Relaxed structures from a DFT study of diamond (Fd-3m) with Sb on 3.12% of the C sites (5.5×10²¹ cm⁻³); periodic array of neutral dopants, at the undoped r2SCAN lattice

They can include metastable forms, forms that only their symmetry keeps from distorting, and reference structures, such as a clean host or a free molecule. Many lattices were held, and may come from another functional.

A doped cell (C31Sb), relaxed in r2SCAN on the undoped crystal's lattice:
{"group": "I-43m", "cell": {"a": 7.119}, "sites": [["C", "6b", 0, 0, 0.5], ["C", "8c", 0.1522, 0.1522, 0.8478], ["C", "24g", 0.0046, 0.257, 0.743], ["C", "24g", 0.1204, 0.1204, 0.3766], ["Sb", "2a", 0, 0, 0]]}
